Crystal & Symmetry & Case & Functional & Remark & Volume per atom [A^3/atom] & observed \\
\hline
titanium aluminide & Pnma, no. 62 & - & DFT (PBEsol) & - & 16 & - \\
SnGeSSe & R3m, no. 160 & - & DFT (PBEsol) & - & 23 & - \\
NaCl-type lithium iodide & - & -1.5% biaxial strain in the (001) plane & PBE+D3 & - & 26 & unstrained LiI (Fm-3m): volume 27.00 Å³/atom (diffraction) \\
MgCdSe$_{2}$ & P3m1, no. 156 & - & DFT (LDA) & - & 26 & - \\
NaCl-type strontium telluride & - & -2% uniaxial strain along [001] & PET-MAD-S 1.6+D3(BJ) (machine-learned potential) & - & 36 & - \\
NiAs-type SnCu & - & - & DFT (r2SCAN) & - & 19 & volume 19.33 Å³/atom (diffraction) \\
LiCo$_{2}$Ge & Fm$\bar{3}$m, no. 225 & - & DFT (LDA) & - & 10 & volume 11.41 Å³/atom (diffraction) \\
IrAl3 & P63/mmc & -3% biaxial strain in the (0001) plane & DFT (PBEsol) & - & 14 & - \\
α-aluminum fluoride & - & -1.5% biaxial strain in the (0001) plane & DFT (PBEsol) & - & 11 & unstrained AlF3 (R-3c): volume 10.90 Å³/atom (diffraction) \\
MoSiAs & P4/nmm, no. 129 & - & DFT (r2SCAN) & - & 15 & - \\
hcp cadmium & - & at 4 GPa & WC & doubtful: the cell's symmetry or starting geometry may have kept it from a lower structure & 19 & Cd (P63/mmc) at ambient pressure: volume 21.59 Å³/atom (diffraction) \\
InAlN$_{2}$ & P3m1, no. 156 & - & WC & - & 13 & - \\